PdFe [Pm-3m] | LDA | magnetic moment: 1.66 μB per atom; vs expt.: Fe0.5Pd0.5 (alloy, Fm-3m): saturation moment per atom 1.586 μB
Ta3NbO10 [Pm], -3.6% biaxial strain in the (001) plane | PBEsol | lattice parameter a: 6.557 angstrom | b-axis length: 3.722 angstrom | cell parameter along the c axis: 7.736 angstrom | ρ: 7.086 g/cc | average nearest-neighbor distance ⟨dNN⟩: 1.903 angstrom | shortest O nearest-neighbour distance: 1.869 angstrom
W2MoS9 [Cmmm] | PET-OMAD-S (machine-learned potential) | Voigt–Reuss–Hill shear modulus: 34.82 GPa | VRH Young's modulus: 90.24 GPa
ordered TlCl0.5I0.5 [Amm2], -3% strain applied along the [100] axis | MACE-MPA-0 (machine-learned potential) | strain energy: 1.288 meV per atom | stress along the uniaxial loading direction (positive for tension): -0.345 GPa
ordered Ta0.5Nb0.5Mo [C2/m] | PBEsol | average nearest-neighbor distance at the 8-coordinate Mo site: 2.768 angstrom
Cu3VI6O18 [P-1] | r2SCAN | magnetic moment: 0.07 μB per atom
CuAu-ordered Ga2PAs [P-4m2] | GW (G0W0@PBE) | calculated minimum direct energy gap: 1.895 eV; vs expt.: GaP0.5As0.5 (alloy, F-43m): smallest direct gap 2.04 eV (polycrystal, 1e+17 carriers per cm³, 300 K, electroreflectance)
Sc2AlN3 [P-3m1], +1.6% strain applied along the [0001] axis | GW (G0W0@PBE) | calculated minimum direct energy gap: 2.828 eV
InAlP2 [P3m1], +2% biaxial strain in the (11-20) plane | WC | calculated band gap: 1.16 eV; vs expt.: In0.5Al0.5P (zincblende random alloy, F-43m): smallest direct gap 2.6 eV (film, low-temperature optical absorption)
manganese mononitride [P63/mmc] | PBE (remark: not the ground state) | magnetic moment: 1.08 μB per atom
Pb9TiO11 [P4], (001) plane strained biaxially by -1.5% | LDA | mh* (harmonic average over directions): 1.602 m_0
rutile germanium dioxide [P42/mnm], +4.5% shear deformation between [110] and [001] | GW (G0W0@PBEsol) | calculated minimum direct energy gap: 3.078 eV; vs expt.: unstrained GeO2 (rutile, P42/mnm): band gap 4.68 eV (10 K, optical absorption)
YCd2 [P6/mmm] | LDA | average DOS within approximately ±0.2 eV of the Fermi level: 0.725 states/eV per atom | ⟨vF⟩: 5.303 10⁵ m/s
silica [Fd-3m], +2.4% strain applied along the [001] axis | B3LYP | calculated band gap: 7.29 eV; vs expt.: unstrained SiO2 (phase not stated): band gap 9.0 eV (300 K)
BaSrZrNbO6 [P4mm], (100) plane strained biaxially by +2.4% | PBE (remark: doubtful) | maximum first-shell bond length around strontium: 2.974 angstrom
Ca4PBiO [I4mm] | r2SCAN | K0: 53 GPa
InGa6YN8 [P-42m] | LDA (remark: doubtful: it includes the strain energy of another functional's geometry) | ΔEf: -0.68 eV atom⁻¹
ordered W0.75Mo0.25O3 [I4mm], (001) plane strained biaxially by -1% | PBEsol | atomic volume: 13.8 Å³ per atom
TiNiSi2 [P4/mmm], (001) plane strained biaxially by -2% | PET-OMat-S (machine-learned potential) | atomic volume: 12.6 Å³ per atom
ordered Hg0.2Zn0.8S [I-4m2] | Stillinger-Weber (force field) | K0: 75 GPa
Mn3Co2Al3 [P-6m2] | PBE | average DOS within approximately ±0.2 eV of the Fermi level: 0.716 states/eV per atom | near-EF spin polarization: -12.44 % | largest single-site spin moment (m_max): 3.135 Bohr magnetons
Zr2TaNbS4Se4, sheet, +0.75% biaxial strain in its plane | r2SCAN (remark: doubtful) | average DOS within approximately ±0.2 eV of the Fermi level: 0.491 states/eV per atom
hexagonal boron nitride, +2% strain applied along the [1-100] axis | r2SCAN+rVV10 | calculated band gap: 4.00 eV; vs expt.: unstrained BN (hexagonal, P63/mmc): band gap 6.4 eV (approximate)
Cr2In [I4/mmm], +5.4% shear deformation between [100] and [001] | LDA+SOC | average DOS within approximately ±0.2 eV of the Fermi level: 0.947 states/eV per atom | ⟨vF⟩: 2.654 10⁵ m/s